Computed values

CaSrZn (space group Pnma) was studied in r2SCAN, where its bulk modulus B0 equals 23 GPa.
Within r2SCAN, ordered ZrSn₀.₅Si₁.₅ (space group C222₁) is found to have a bulk modulus B0 of 121 GPa.
BCeN (space group Cmcm) was studied in r2SCAN, where its bulk modulus B0 equals 156 GPa.
Ti2V3C4 (space group C2/m) was studied in r2SCAN, where its bulk modulus B0 equals 231 GPa.
Within r2SCAN+rVV10, Ag₂SeSiTe₂ (space group Cmc2₁) is found to have a bulk modulus B0 of 49 GPa.
Co₂O₈P₂Ra (space group P-3) was studied in r2SCAN+U, where its bulk modulus B0 equals 74 GPa.
Within r2SCAN+rVV10, Tb2SbN (space group P4/nmm) is found to have a bulk modulus B0 of 85 GPa.
AsCd₂P₃Si₂ (space group C2) was studied in r2SCAN+rVV10, where its bulk modulus B0 equals 82 GPa.
Within r2SCAN+rVV10, MgCd3Te4 (space group P-43m) is found to have a bulk modulus B0 of 42 GPa.
Cl₆Na₂RbSc (space group C2) was studied in r2SCAN+rVV10, where its bulk modulus B0 equals 15 GPa.
Ti2AlGe3 (space group Pmmn) was studied in r2SCAN, where its bulk modulus B0 equals 118 GPa.
InO₂Rb (space group R-3m) was studied in r2SCAN, where its bulk modulus B0 equals 99 GPa.
C₅Hf₆ (space group C2/m) was studied in r2SCAN+rVV10, where its bulk modulus B0 equals 213 GPa.
Within r2SCAN, Al₆Fe₅Mn (space group C2/m) is found to have a bulk modulus B0 of 112 GPa.
Within r2SCAN, BaRh2B2 (space group I4/mmm) is found to have a bulk modulus B0 of 98 GPa.
Within r2SCAN+rVV10, Cu3GeSe4 (space group I-42m) is found to have a bulk modulus B0 of 76 GPa.
CrO₄Ti (space group P2₁/c) was studied in r2SCAN+U, where its bulk modulus B0 equals 242 GPa.
Within r2SCAN, Al₂Se₃ (aluminum selenide) (space group Cc) is found to have a bulk modulus B0 of 33 GPa.
Within r2SCAN+rVV10, LaMgO₆SrTa (space group Pc) is found to have a bulk modulus B0 of 154 GPa.
Within r2SCAN, GaPaRu₂ (space group P4/mmm) is found to have a bulk modulus B0 of 199 GPa.
MgO₆Pb₂U (space group P2₁/c) was studied in r2SCAN, where its bulk modulus B0 equals 85 GPa.
MnS₃V (space group R-3) was studied in r2SCAN, where its bulk modulus B0 equals 93 GPa.
beta′-CuZn was studied in r2SCAN, where its bulk modulus B0 equals 136 GPa. Measurements on it find a bulk modulus of 116.2 GPa (from measured elastic constants).
Within r2SCAN, Al₂As₂O₇Sr (space group R-3c) is found to have a bulk modulus B0 of 73 GPa.